First-principles data

Task: estimate the GGA-PBEsol result for AuCuPt$_{2}$ (P4mm, no. 99).
Answer: min. optical phonon freq. at Γ (imag. as negative) 70.94 cm-1, 300 K lattice-scattering resistivity in the basal plane 7.753 micro-ohm cm, 300 K lattice-scattering resistivity along c 9.849 micro-ohm cm, λ 0.355 and conduction-electron mean free path at 300 K 12.81 nm

Q: What does GGA-PBEsol give for Ag$_{2}$GeHgS$_{2}$SeTe (P1, no. 1) (at the lattice parameters of Ag$_{2}$HgSnS$_{2}$TeSe)?
A: The min. optical phonon freq. at Γ (imag. as negative) is 26.92 cm-1.

Task: estimate the PET-OMat-S (machine-learned potential) result for CrMoNi10 (I4/mmm).
Answer: G$_{H}$ 88.89 GPa, VRH Young's modulus 232.9 GPa, highest Gamma-point phonon wavenumber of the calculated cell 281.8 cm-1, excess enthalpy over a mechanical mixture of P4/mmm CrNi$_{5}$ and P4/mmm MoNi$_{5}$ -7.985 meV per atom, ν$_{H}$ 0.310 and aggregate compressional wave velocity V$_{P}$ 5.964 km s⁻¹

Q: What does r2SCAN meta-GGA give for MnNiPtSc (F$\bar{4}$3m, no. 216)?
A: The mass density is 9.578 g/cm³, the average nearest-neighbor distance ⟨d$_{NN}$⟩ is 2.710 Å, the lattice parameter a is 6.260 Å and the average distance from the Ni site to its 8 nearest neighbors is 2.710 Å.

Task: estimate the HISS+SOC result for AgCsMgS$_{2}$ (Cmme, no. 67) ((010) plane strained biaxially by -1.5%).
Answer: V/N 27.3 Å3/atom

Task: estimate the PET-OMAD-S+D3(BJ) (machine-learned potential) result for BiSbTe$_{3}$ (Cm, no. 8).
Answer: G$_{H}$ 14.67 GPa, VRH Young's modulus 39.00 GPa, highest Gamma-point phonon wavenumber of the calculated cell 158.4 cm-1, excess enthalpy over a mechanical mixture of R3m Bi$_{2}$Te$_{3}$ and R3m Sb$_{2}$Te$_{3}$ -0.242 meV per atom and ν$_{H}$ 0.329

Task: estimate the r2SCAN meta-GGA result for InO$_{4}$ScZn (R3m, no. 160).
Answer: mass density 5.402 g/cm³, average nearest-neighbor distance ⟨d$_{NN}$⟩ 2.034 Å, lattice parameter a 3.412 Å, lattice parameter c 26.45 Å and average distance from the Sc site to its 5 nearest neighbors 2.031 Å

Q: What does mBEEF give for CoGe$_{2}$Hf (P4/nmm, no. 129) ((110) plane strained biaxially by +3%)?
A: The density of states within about 0.2 eV of the Fermi energy is 0.422 states/eV per atom.

Q: What does SevenNet-l3i5 (machine-learned potential) give for Ba2ScO3F (P4/nmm)?
A: The bulk elastic modulus is 77 GPa.

Task: estimate the r2SCAN meta-GGA result for F$_{6}$LiPtRb (P312, no. 149).
Answer: lattice parameter a 5.246 Å, lattice parameter c 6.219 Å, mass density 4.498 g/cm³ and average nearest-neighbor distance ⟨d$_{NN}$⟩ 2.050 Å

Task: estimate the GGA-PBEsol result for Heusler Co2MnSb (Fm-3m) (at 6 GPa).
Answer: density of states within about 0.2 eV of the Fermi energy 0.843 states/eV per atom, ⟨v$_{F}$⟩ 2.513 10⁵ m/s, spin polarisation in the vicinity of the Fermi level -48.83 % and largest single-site spin moment (m$_{max}$) 3.357 μ_B

Task: estimate the r2SCAN meta-GGA result for ZrV2 (I4/mmm).
Answer: V/N 16.6 Å3/atom
As measured, ZrV2 (Fd-3m) has a volume of 17.23 Å³/atom (diffraction).

Task: estimate the r2SCAN meta-GGA result for Ti3MoN4 (P-6m2).
Answer: 300 K lattice-scattering resistivity in the basal plane 49.90 micro-ohm cm, 300 K lattice-scattering resistivity along c 47.70 micro-ohm cm, λ 0.499 and conduction-electron mean free path at 300 K 3.616 nm

Q: What does GGA-PBEsol give for HfSi2O6 (Cm) (on the lattice of HfTi2O6)?
A: The min. optical phonon freq. at Γ (imag. as negative) is -99.33 cm-1, the average ε$_{∞}$ is 4.172 and the polarization-averaged long-wavelength refractive index is 2.043.

Task: estimate the r²SCAN+D3(BJ) result for oxygen (Cmcm, no. 63) (under an applied pressure of 3 GPa).
Answer: b-axis lattice constant 3.873 Å, lattice parameter c 2.965 Å and mass density 2.607 g/cm³
In experiments on O2 (γ, cubic, Pm-3n) at ambient pressure, the density is 1.32 g/cm³ (48 K, X-ray).

Task: estimate the BEEF-vdW result for CuHf$_{3}$N$_{4}$ (Pm$\bar{3}$m, no. 221).
Answer: bulk elastic modulus 248 GPa

Task: estimate the RPA@r²SCAN result for BaPt5 (P6/mmm).
Answer: formation energy per atom -0.50 eV atom⁻¹

Task: estimate the HSE12 result for SrNiAuAg (R3m).
Answer: computed energy gap 0.00 eV

Task: estimate the SevenNet-l3i5 (machine-learned potential) result for IrNiRhZr (Pmmm, no. 47).
Answer: formation energy per atom -0.61 eV atom⁻¹

Task: estimate the revPBE0 result for BaLaS2F (P4/nmm) (-1% biaxial strain in the (100) plane).
Answer: computed energy gap 2.11 eV

Q: What does Stillinger-Weber (force field) give for HgZn2S3 (P63mc) (remark: without LO-TO splitting)?
A: The ω$_{max}$(Γ) is 456 cm-1.

Q: What does r2SCAN meta-GGA give for Cu10CoNi (I4/mmm)?
A: The mass density is 9.178 g/cm³, the average nearest-neighbor distance ⟨d$_{NN}$⟩ is 2.506 Å, the lattice parameter a is 3.543 Å, the lattice parameter c is 21.70 Å and the average distance from the Cu site to its 12 nearest neighbors is 2.524 Å.

Q: What does SCAN+rVV10 give for AgCu$_{3}$Fr$_{2}$Rb$_{2}$Te$_{4}$ (Cm, no. 8) (remark: doubtful: it includes the strain energy of another functional's geometry)?
A: The formation energy per atom is -0.63 eV atom⁻¹.

Task: estimate the mBEEF result for Mg2LaPtGa (I4mm) (remark: doubtful: it includes the strain energy of another functional's geometry).
Answer: formation energy per atom -0.73 eV atom⁻¹

Q: What does AM05 give for strontium metavanadate (C2/m, no. 12)?
A: The computed lowest direct bandgap is 2.854 eV.

Task: estimate the PET-OMat-S (machine-learned potential) result for LuMgTi4Co6 (I4/mmm).
Answer: min. optical phonon freq. at Γ (imag. as negative) 87.95 cm-1

Task: estimate the r2SCAN meta-GGA result for B5N4P (I-4) (+1.6% uniaxial strain along [001]).
Answer: V/N 7.1 Å3/atom

Task: estimate the MACE-MPA-0 (machine-learned potential) result for ordered Ta$_{0.5}$Nb$_{1.5}$Ni (Amm2, no. 38).
Answer: G$_{H}$ 35.41 GPa, VRH Young's modulus 100.2 GPa, highest Gamma-point phonon wavenumber of the calculated cell 193.9 cm-1, ν$_{H}$ 0.414, aggregate compressional wave velocity V$_{P}$ 4.879 km s⁻¹ and polycrystalline shear wave velocity 1.867 km s⁻¹

Task: estimate the DFT-LDA result for AlB$_{2}$InP$_{4}$ (Pmm2, no. 25) (remark: doubtful: the gap is so narrow that the bands may be inverted).
Answer: directionally averaged hole effective mass (harmonic mean) 0.386 m_e

Task: estimate the DFT-LDA result for FeMn$_{3}$Rh$_{2}$ (P4/mmm, no. 123).
Answer: density of states within about 0.2 eV of the Fermi energy 1.184 states/eV per atom, spin polarisation in the vicinity of the Fermi level 29.26 % and largest single-site spin moment (m$_{max}$) 3.303 μ_B

Q: What does LDA (VWN)+SOC give for PdTi$_{2}$Zn (I4/mmm, no. 139)?
A: The density of states within about 0.2 eV of the Fermi energy is 1.098 states/eV per atom and the ⟨v$_{F}$⟩ is 3.774 10⁵ m/s.

Task: estimate the PET-OMat-S (machine-learned potential) result for BiI$_{3}$Mn$_{3}$ (Pm, no. 6) (remark: not the ground state).
Answer: formation energy per atom -0.06 eV atom⁻¹